## rhombohedral Cd4PbTe5 [R-3m]
LDA results
remark: doubtful
density of states within about 0.2 eV of the Fermi level: 0.348 states/eV per atom

## monoclinic Cu2HgGeSe3Te [Cm]
r²SCAN results
density of states within about 0.2 eV of the Fermi level: 0.041 states/eV per atom

## orthorhombic NbSi [Cmmm]
PET-OMat-S (machine-learned potential) results
volume: 16.0 Å³ per atom

## trigonal BaSn2Te3 [P-3m1], P3m1 order with 17% unlike pairs
HSE06 results
volume: 35.9 Å³ per atom

## monoclinic Ag5Au3 [P2/m]
HSE03 results
calculated band gap: 0.00 eV

## Fe6CoPt2Ni [P4mm], at 2.5 GPa
r²SCAN results
volume: 12.3 Å³ per atom

## L21 MnCo2Al, -1.6% biaxial strain in the (110) plane
MACE-MPA-0 (machine-learned potential) results
energy relative to the unstrained cell: 7.739 meV/atom
mean in-plane stress, positive in tension: -6.860 GPa

## orthorhombic Pb3ZrTiRuO9 [Amm2], -1.2% biaxial strain in the (100) plane
HSE06 results
net magnetic moment: 0.13 μB per atom

## tetragonal TaRh3 [I4/mmm]
HSEsol results
volume: 14.0 Å³ per atom
lab value: TaRh3 (Pm-3m): volume 14.38 Å³/atom (diffraction)

## V3MoGe8 [Immm]
SOGGA11 results
density of states within about 0.4 eV of the Fermi level: 0.438 states/eV per atom

## monoclinic Zr2Ta2NbCo [C2/m], +2% uniaxial strain along [001]
HSE06 results
calculated band gap: 0.00 eV

## tetragonal V3Ru2 [P4/mmm]
r²SCAN results
density of states within about 0.2 eV of the Fermi level: 1.060 states/eV per atom

## orthorhombic MnNi5Zn6 [Immm]
BLYP results
density of states within about 0.4 eV of the Fermi level: 0.437 states/eV per atom
spin polarisation near the Fermi level: -24.05 %
largest spin moment on one atom: 3.071 μB

## HfTaS2Se2, sheet, +1.2% biaxial strain in its plane
LDA results
density of states within about 0.2 eV of the Fermi level: 0.335 states/eV per atom
energy relative to the unstrained cell: 3.206 meV/atom
mean in-plane stress, positive in tension: 1.216 N/m

## hexagonal silver copper selenide [P6_3/mmc]
PBEsol results
formation energy: 0.02 eV per atom

## rhombohedral OsSb6O12 [R-3], on the lattice of OsBi6O12
rev-vdW-DF2 results
density of states within about 0.4 eV of the Fermi level: 0.327 states/eV per atom

## orthorhombic Sc3ZnS [Cmcm]
HSE06 results
volume: 20.1 Å³ per atom

## rhombohedral SrPtSb2O6 [R3]
r²SCAN results
remark: doubtful: it relaxed to a cell whose proportions differ from the given one's by over 8%
hole mass (harmonic mean over directions): 4.286 m_e

## monoclinic Zr4Te5S [C2/m]
PET-OMAD-S (machine-learned potential) results
bulk modulus: 56 GPa

## Ti4C3O [Cmmm]
r²SCAN results
density of states within about 0.2 eV of the Fermi level: 0.309 states/eV per atom

## TiAu3 [Pmmn]
LDA results
remark: doubtful: it includes the strain energy of another functional's geometry
formation energy: -0.38 eV per atom

## orthorhombic NbV2As [Cmcm]
PET-MAD-S 1.6 (machine-learned potential) results
formation energy: -0.45 eV per atom

## orthorhombic FeCo3Ni2 [Amm2]
PBEsol results
volume: 10.5 Å³ per atom

## MoPO5 [C2/c]
r²SCAN results
net magnetic moment: 0.14 μB per atom

## SiCl3 [R-3], -2.4% biaxial strain in the (0001) plane
HLE17 results
mean electron effective mass: 2.15 electron masses

## tetragonal LaIrPdSb2 [P4/nmm], -1.5% uniaxial strain along [001]
PET-OMAD-S (machine-learned potential) results
volume: 22.0 Å³ per atom

## monoclinic Nb2InO6 [C2/m]
r²SCAN results
calculated band gap: 0.00 eV

## Al6AsN5 [P31m]
LDA results
remark: doubtful: it includes the strain energy of another functional's geometry
formation energy: -1.33 eV per atom

## CrSn2O6 [P42/mnm], -2.4% uniaxial strain along [110]
r²SCAN results
lattice constant a: 4.583 Å
lattice constant c: 9.488 Å
density: 6.424 g/cm³
mean distance to the nearest neighbour: 1.938 Å
shortest distance from O to its first shell of neighbours: 1.869 Å
longest distance from O to its first shell of neighbours: 2.100 Å

## cubic Pb2AlNbO6 [Fm-3m]
revTPSS results
hole mass (harmonic mean over directions): 0.424 m_e

## ScPd3B [Pm-3m]
HSE06 results
volume: 14.8 Å³ per atom

## trigonal LuCu3P2 [P-3m1]
HSE06 results
bulk modulus: 115 GPa